Calculated properties

Formula	Space group	Case	Theory	Remark	Result	expt.
MgPbO2	P4/nmm	-0.8% uniaxial strain along [001]	PET-OMAD-S (machine-learned potential)	-	volume 17.7 Å³/atom	-
BiSb3Se3Te3	R3m	-	LDA (VWN)	doubtful: the gap is so narrow that the bands may be crossed or inverted	calculated band gap 0.12 eV	-
CsCl-type nickel monoaluminide	-	-	DFT-LDA	-	volume 11.4 Å³/atom	volume = 11.96 Å³/atom (diffraction)
HfVSe₄	Cmmm	uniaxial strain ∥ [100]: +3%	r²SCAN	-	density of states within about 0.2 eV of the Fermi level 0.451 states/eV per atom; spin polarisation near the Fermi level 83.17 %; largest spin moment on one atom 1.513 μB	-
Ge₃Si	P4̄m2	under +4.5% shear between [100] and [001]	Tersoff (force field)	without LO-TO splitting	highest zone-center phonon frequency 440 cm-1	-
In2AlAs2Sb	P3m1	at 3 GPa	GGA-PBEsol	-	volume 27.1 Å³/atom	-
CoGaO₃	Cmcm	-	PBE+U	-	net magnetic moment 0.00 μB/atom	-
CuCo2O4	Fd-3m	-	GGA-PBE	-	net magnetic moment 0.14 μB/atom	-
NbMoB₄	Pmmm	-	GGA-PBE	-	density of states within about 0.2 eV of the Fermi level 0.402 states/eV per atom	-
Al₄NAs₃	Pmm2	-	GGA-PBEsol	-	formation energy -0.51 eV/atom	-
ReAsBr	P-6m2	on the lattice of RePBr	rVV10	-	net magnetic moment 0.10 μB/atom	-
In₂Ga₂PAs₂Sb	Pmm2	-	GGA-PBEsol	-	longest distance from As to its first shell of neighbours 2.623 Å	-
orthorhombic tridymite (SiO2)	C2221	-	GGA-PBEsol	-	lattice constant a 5.002 Å; lattice constant b 8.875 Å; lattice constant c 8.319 Å; density 2.161 g/cm³; mean distance to the nearest neighbour 1.615 Å; shortest distance from Si to another atom 1.610 Å	a = 5.034, b = 8.755, c = 8.212 Å (diffraction, on the paper's own axes), density = 2.26 g/cm³ (α-tridymite, natural mineral)
W₂MoN₃	R32	R32 ordered phase, 42% dissimilar pairs	MACE-MPA-0 (machine-learned potential)	-	volume 9.9 Å³/atom	-
w-BN	P63mc	-	DFT-LDA	without LO-TO splitting	highest zone-center phonon frequency 1133 cm-1	BN (hexagonal, P63/mmc): highest zone-centre phonon = 1370 cm⁻¹ (Lorentz oscillator parameters from literature infrared data)
HfW₂Si₆	C222	-	GGA-PBEsol	-	volume 14.1 Å³/atom	-
LiAg₃O₂	Pn3̄m	-	PBEsol+D3(BJ)	-	density of states within about 0.4 eV of the Fermi level 0.542 states/eV per atom	-
H2ZnSO5	P-1	-3.6% biaxial strain in the (100) plane, other dimensions held	r²SCAN	-	hole mass (harmonic mean over directions) 1.746 m_e; energy relative to the unstrained cell 17.49 meV/atom; mean in-plane stress, positive in tension -7.976 GPa	-
MnSi	F-43m	-	optB88-vdW	doubtful: it includes the strain energy of another functional's geometry	energy relative to the P213 structure 1075 meV/atom	-
Al₂AsSb	R3m	-	GGA-PBE	-	volume 26.8 Å³/atom	-
Ga₂NP	P3m1	+2% isotropic strain within the (0001) plane	GGA-PBE	-	strain normal to the (0001) plane -0.850 %	-
Au₃Cu₃Sn₂	Amm2	uniaxial strain ∥ [100]: +4.5%	PET-OMat-S (machine-learned potential)	-	volume 17.5 Å³/atom	-
Sc₇InN₈	P2/m	+3% equibiaxial strain in (001), other strain components zero	PET-OMat-S+D3(BJ) (machine-learned potential)	-	energy relative to the unstrained cell 30.38 meV/atom; mean in-plane stress, positive in tension 13.35 GPa	-
Ti2CN	R-3m	at 7.5 GPa	GGA-PBEsol	-	change in volume -2.474 %	-